YIr2B2 (Fddd) | DFT-r2SCAN | cell length a 5.814 Å | b 9.287 Å | lattice constant c 10.79 Å | mass per unit volume 11.29 g/cm³ | mean NN distance 2.245 Å | min. internuclear distance 2.065 Å [observed: a = 5.751, b = 9.247, c = 10.832 Å (diffraction, on the paper's own axes)]